Calculated properties

ZrGeSi in No. 43; PBE; DOS within ~0.2 eV of E_F 0.345 states/eV per atom
manganese zirconium titanium oxide (Mn2ZrTiO6) in No. 146, neutral Mn on the Ti site, 40-site supercell, all Δμ = 0 relative to the elemental phases; PBEsol; energy of formation 4.10 eV
GeSiC2 in No. 115, Sb incorporated on the Ge sublattice, 1 of 8 replaced; r2SCAN+D3(BJ) (remark: doubtful: it includes the strain energy of another functional's geometry); substitution energy 3.12 eV
BiSi2NbO8 (1 0 0) surface in No. 119, slab thickness = 6.9 Å; PBE; mean NN distance 1.730 Å; extent of the slab's atomic coordinates along the surface normal 5.898 Å; shortest nearest-neighbor distance 1.603 Å
barium lanthanum ruthenium oxide (Ba2LaRuO6) in No. 148; r2SCAN; magnetization M 0.30 μB/atom
W2NbS4Se2 in No. 8; rev-vdW-DF2 (remark: doubtful: it includes the strain energy of another functional's geometry); ΔH_f -0.92 eV/atom
zinc-blende GaP in F-43m, (110) surface, 15.4 Å film; PBE; electron affinity (EA) 4.13 eV; vs experimental value: electron affinity 3.74 eV ((110) face, photoemission ionisation energy less the band gap)
B2 RhY (1 1 0) surface in No. 221, slab thickness = 4.8 Å; rev-vdW-DF2 (remark: doubtful: it includes the strain energy of another functional's geometry); specific surface energy 1.37 J/m^2
rhombohedral Al4C3 (11-20) surface, slab thickness = 6.6 Å; r2SCAN; electron affinity (EA) 3.14 eV
scandium aluminum oxide (ScAlO3) in No. 161; PBE; harmonic average of the effective mass of holes over crystal directions 1.095 mₑ; G_Hill 98.36 GPa; VRH-averaged elastic modulus E 249.2 GPa; C11 363.5 GPa; C12 164.0 GPa; C13 89.51 GPa; vs experimental value: ScAlO3 (perovskite, Pnma): shear modulus 140 GPa (isotropic aggregate value)
gold indium tin antimonide (Au4In4SnSb3) in No. 38; optB88-vdW (remark: doubtful: it includes the strain energy of another functional's geometry); ΔH_f -0.02 eV/atom
K4OI2 (1 0 0) surface in No. 139, slab thickness = 8.0 Å; PBE+D3(BJ); calculated E_g^dir 1.134 eV
willemite-II Si3N4 in No. 220, neutral Si-site vacancy, supercell of 28 atoms; mBJ; net magnetic moment of the simulation cell (spin only) 4 μ_B; maximum atom-resolved spin moment 0.557 μ_B
indium aluminum zinc oxide (InAlZnO4) in No. 160, (11-20)-oriented surface, slab thickness = 6.6 Å; PBE+D3 (remark: doubtful: it includes the strain energy of another functional's geometry); specific surface energy 1.30 J/m^2
ZnHgSSe (11-20) surface in No. 156, slab thickness = 4.1 Å; HSE06@PBE; calculated E_g^dir 3.028 eV
potassium platinum hydride (K2PtH4) in No. 139, (1 0 0)-oriented surface, slab thickness = 5.7 Å; PBEsol; specific surface energy 0.23 J/m^2
indium gallium sulfide (InGaS2) in No. 160, nanosheet, 2-layer-thick film; PBE+D3(BJ); cleavage energy 0.31 J/m^2
PtCu2 in I4/mmm; r2SCAN; mean atomic volume 12.8 A^3/atom
cadmium tin sulfide (Cd3SnS4) in No. 65, As incorporated on the S sublattice (next to 4 Cd and 2 Sn), 6.25% As-doped; revPBE (remark: doubtful: the average over energy may be far from the value at the Fermi level itself, and can even change the other way); DOS within ~0.4 eV of E_F 0.155 states/eV per atom
covellite CuS in P63/mmc; r2SCAN; DOS within ~0.4 eV of E_F 0.287 states/eV per atom
AgCuO in P4322, (100) surface, 13.2 Å film; PBEsol; ionisation energy 5.44 eV
intermetallic AuCuSn8 in No. 21; PBE+rVV10L (remark: doubtful); DOS within ~0.2 eV of E_F 0.482 states/eV per atom
intermetallic Fe5PtNi4 in No. 123; PET-OMat-S (machine-learned potential) (remark: without LO-TO splitting); maximum zone-center phonon frequency (no LO-TO splitting) 273 1/cm
platinum tin selenide (PtSnSe) in No. 198, (0 0 1)-oriented surface, slab thickness = 12.7 Å; PBEsol (remark: doubtful: it includes the strain energy of another functional's geometry); specific surface energy 0.89 J/m^2